Calculated properties

trigonal Pb₃HfZr₂O₉ (space group P3m1, no. 156), Bi-for-Pb substitution (site 3 of 3), substitution level 1/9 / r²SCAN / substitutional energy 2.44 eV
A15 Cr₃Pt, Mn-for-Pt substitution, substitution level 1/8 / r2SCAN+rVV10 / substitutional energy 0.34 eV
monoclinic TiMo₃Te₈ (space group Cm, no. 8), Cl-for-Te substitution (site 1 of 4), substitution level 1/16 / r2SCAN+SOC / average DOS within approximately ±0.4 eV of the Fermi level 0.371 states/eV per atom
tetragonal Ru₂CoAl₃ (space group P4/mmm, no. 123) / LDA (remark: doubtful: it includes the strain energy of another functional's geometry) / E_form -0.65 eV atom⁻¹
monoclinic Hf₃SSe₃Te₂ (space group Cm, no. 8) / r2SCAN+D3(BJ) / unit-cell parameter a 14.27 Å / b-axis length 3.805 Å / unit-cell edge length c 9.316 Å / theoretical density 7.310 g cm⁻³ / average nearest-neighbor distance ⟨dNN⟩ 2.660 Å / angle between the a and c axes of the conventional cell 107.8 deg
HfTa3Mn8 (space group P3m1) / r2SCAN+rVV10 (remark: doubtful) / maximum site-projected spin moment 2.669 μB
triclinic MoO₃ (space group P1, no. 1), neutral Mo vacancy (site 1 of 4), in the molybdenum-rich limit, using a cell of 32 atoms / LAK (remark: doubtful: it includes the strain energy of another functional's geometry) / E_form 11.69 eV
Mn2Fe4CoNiPd4 (space group Pmm2) / PBEsol / atomic volume 12.8 Å³/atom
rhombohedral Zn₂In₂O₅ (space group R3m, no. 160), P-for-O substitution (site 5 of 5), substitution level 1/20 / PBEsol / net μ_spin per cell 1 μB / maximum site-projected spin moment 0.291 μB
orthorhombic MgCdZnSe₃ (space group Imm2, no. 44) / r²SCAN / calculated largest gap near EF 1.907 eV / calculated energy separation between the highest filled and lowest empty states 1.907 eV
orthorhombic Sc₂S₃ (space group Fddd, no. 70), Pt-for-Sc substitution (site 1 of 2), substitution level 1/16 / r²SCAN / calculated energy separation between the highest filled and lowest empty states 0.288 eV
(100) tetragonal Ag₂In₃ surface (space group P4/mbm, no. 127), t_film = 11.2 Å / HSE06 / calculated bandgap energy 0.00 eV
(112̄0) rhombohedral BaPdAgZn surface (space group R3m, no. 160), t_film = 4.5 Å / r²SCAN / average nearest-neighbor distance ⟨dNN⟩ 2.727 Å / film thickness (nucleus to nucleus) 2.540 Å / min. internuclear distance 2.455 Å
orthorhombic Ca₂Au₄Ga₃Sn (space group C222, no. 21), Cu-for-Au substitution (site 3 of 3), substitution level 1/12 / r²SCAN / substitutional energy 0.60 eV
(112̄0) rhombohedral BaSrSbI surface (space group R3m, no. 160), t_film = 7.3 Å / MS1 (remark: doubtful: it includes the strain energy of another functional's geometry) / surface energy per unit area 0.53 J m⁻²
(112̄0) hexagonal SrPdP surface (space group P6̄m2, no. 187), t_film = 10.2 Å / r²SCAN / surface energy per unit area 1.12 J m⁻²
rhombohedral Mg₂CoZn₃ (space group R3̄m, no. 166), neutral Mg-on-Zn antisite defect, 24-atom supercell / PBEsol / average DOS within approximately ±0.4 eV of the Fermi level 0.468 states/eV per atom
MgCu2Zn10 (space group P-1), neutral Zn vacancy (14-fold site), 26-atom cell / r²SCAN / average DOS within approximately ±0.4 eV of the Fermi level 0.269 states/eV per atom
rhombohedral V₂HfTa₂C₅ (space group R3m, no. 160), B-for-C substitution (next to 3 Hf and 3 Ta), substitution level 1/20 / r²SCAN (remark: doubtful) / substitutional energy 0.81 eV
monoclinic PbSn₄Te₅ (space group C2/m, no. 12), neutral interstitial Pb, 30 atoms per supercell, pure elements as reference / rSCAN (remark: doubtful: it includes the strain energy of another functional's geometry) / E_form 1.93 eV
(112̄0) rhombohedral NaLuSe₂ surface (space group R3̄m, no. 166), t_film = 10.0 Å / r²SCAN / surface energy per unit area 0.83 J m⁻²
monoclinic NaMgSO₄F (space group C2/c, no. 15), neutral F vacancy, 32-atom supercell / DD-PBE0 / calculated largest gap near EF 5.087 eV / calculated energy separation between the highest filled and lowest empty states 3.897 eV / net μ_spin per cell 1 μB / maximum site-projected spin moment 0.062 μB
monoclinic ordered TiSnS₂.₅Se₁.₅ (space group Cm, no. 8) / HSE06 / calculated largest gap near EF 0.567 eV / calculated energy separation between the highest filled and lowest empty states 0.567 eV
In8PAs3Sb4 (space group Pm), neutral As-on-In antisite (site 8 of 8), 32-atom cell, from the pure elements / HSE06 (remark: doubtful: it includes the strain energy of another functional's geometry) / E_form 1.83 eV
rhombohedral PdAuBi₆ (space group R3̄, no. 148) / PET-OMAD-S (machine-learned potential) / B0 60 GPa
tetragonal KLaFe₂O₆ (space group P4/mmm, no. 123), neutral La vacancy, 40-atom supercell / MS1 (remark: doubtful) / net μ_spin per cell 29.19 μB
trigonal Mg₂Cd₃HgTe₆ (space group P3m1, no. 156) / r²SCAN / unit-cell parameter a 4.623 Å / unit-cell edge length c 22.56 Å
NaCl / MS2 / atomic volume 21.4 Å³/atom [measured: volume 22.19 Å³/atom (diffraction)]
(100) tetragonal GeSc₂Te₄ surface (space group I4̄m2, no. 119), t_film = 8.7 Å / PET-OMAD-S (machine-learned potential) / surface energy per unit area 0.34 J m⁻²
tetragonal BaAl₂S₄ (space group P4/nbm, no. 125) / r2SCAN+SOC (remark: doubtful: it includes the strain energy of another functional's geometry) / E_form -1.76 eV atom⁻¹
YCo4Sn6 (space group I-42m), (001) surface, 4.6 Å film / r2SCAN+rVV10 (remark: doubtful: it includes the strain energy of another functional's geometry) / surface energy per unit area 1.41 J m⁻²
orthorhombic VW₄Ge₂Si₈ (space group Fmm2, no. 42), neutral Ge-on-W antisite defect (next to 3 Ge and 7 Si), 45 atoms per supercell, pure elements as reference / HSE06 (remark: doubtful: it includes the strain energy of another functional's geometry) / E_form 4.50 eV